{"formula": "MgCd3Cu8", "sg": "P-4m2", "xc": "DFT-r2SCAN", "formation energy per atom [eV per atom]": -0.04}
{"formula": "Hf4Se3S5", "sg": "Cm", "case": "sheet, 1 layer", "xc": "r²SCAN+rVV10", "remark": "doubtful: it includes the strain energy of another functional's geometry", "formation energy per atom [eV per atom]": -1.68}
{"formula": "AlBP2", "sg": "C2/m", "xc": "DFT-PBEsol", "formation energy per atom [eV per atom]": -0.20}
{"formula": "Hf3CN2", "sg": "P-3m1", "xc": "PET-OMAD-S (machine-learned potential)", "formation energy per atom [eV per atom]": -1.69}
{"formula": "ZnHg3Cd2Te6", "sg": "Cm", "xc": "SevenNet-l3i5 (machine-learned potential)", "formation energy per atom [eV per atom]": -0.31}
{"formula": "WMo2S3Te3", "case": "2D sheet", "xc": "DFT-r2SCAN", "remark": "doubtful: it includes the strain energy of another functional's geometry", "formation energy per atom [eV per atom]": -0.50}
{"formula": "TiCo3Al2", "sg": "Pmma", "xc": "DFT-r2SCAN", "remark": "doubtful: it includes the strain energy of another functional's geometry", "formation energy per atom [eV per atom]": -0.53}
{"formula": "Al2GeSiO7", "sg": "Cm", "xc": "DFT-r2SCAN", "formation energy per atom [eV per atom]": -2.77}
{"formula": "Ni2PtCoSi4", "sg": "Pm", "xc": "r²SCAN+rVV10", "formation energy per atom [eV per atom]": -0.54}
{"formula": "3R-WS2", "sg": "R3m", "case": "sheet, 1 layer", "xc": "vdW-DF-cx", "remark": "doubtful: it includes the strain energy of another functional's geometry", "formation energy per atom [eV per atom]": -0.98}
{"formula": "Co2W2BAs", "sg": "Pmn2_1", "xc": "MACE-MPA-0 (machine-learned potential)", "formation energy per atom [eV per atom]": -0.22}
{"formula": "ZnCa2N2", "sg": "I4/mmm", "xc": "DFT (LDA)", "remark": "doubtful: it includes the strain energy of another functional's geometry", "formation energy per atom [eV per atom]": -0.99, "experiment": "formation enthalpy = -379 kJ/mol (298 K, calorimetry)"}
{"formula": "AlGa4P5", "sg": "Imm2", "xc": "DFT-PBE", "formation energy per atom [eV per atom]": -0.46}
{"formula": "GaAlAsP", "sg": "Pm", "xc": "MACE-MPA-0+D3(BJ) (machine-learned potential)", "formation energy per atom [eV per atom]": -0.43}
{"formula": "SnBiSbTe4", "sg": "R3m", "xc": "DFT (LDA)", "formation energy per atom [eV per atom]": -0.20}
{"formula": "SnZrTe4", "sg": "P2/m", "xc": "PBE+D3(BJ)", "formation energy per atom [eV per atom]": -0.46}